PbSnS2 (#11) by r2SCAN+rVV10 -> E_f -0.6 eV atom⁻¹
CaTaN2 (#166) by r2SCAN -> E_f -1.4 eV atom⁻¹; vs lab value: formation enthalpy = -643.7 kJ/mol (powder, high-temperature oxide melt drop solution calorimetry)